| Formula | Symmetry | Case | Method | Volume [Å³ per atom] | experiment |
|---|---|---|---|---|---|
| monoclinic HfN4TaZr2 | P2/m, no. 10 | - | r2SCAN | 11.5 | - |
| tetragonal Ge2IrLaSn | I4mm, no. 107 | - | PET-OMat-S (machine-learned potential) | 22.1 | - |
| tetragonal AgCr2O8Sc | I-4m2, no. 119 | at 5 GPa | HSE06 | 11.9 | - |
| monoclinic HgS | C2, no. 5 | - | rVV10 | 25.1 | HgS (F-43m): volume = 25.05 Å³/atom (diffraction) |
| orthorhombic CaCd2PdPt | Cmcm, no. 63 | - | r2SCAN | 21.5 | - |
| ScAlN2 | P2/m | - | r2SCAN | 9.9 | - |
| cubic MnNi3S4 | P-43m, no. 215 | - | r2SCAN | 16.7 | - |
| rhombohedral BeCd5Te6 | R3, no. 146 | - | r2SCAN | 32.8 | - |
| cubic Al2NiRu | Fm-3m, no. 225 | - | PET-OMat-S (machine-learned potential) | 12.8 | - |
| half-Heusler HfPdSn | F-43m | - | HSE12s | 20.7 | volume = 20.83 Å³/atom (diffraction) |
| V3NbRu2 | P4/mmm | - | SG4 | 13.8 | - |
| orthorhombic AlGaP2 | Pmn21, no. 31 | - | r2SCAN+D3(BJ) | 21.2 | - |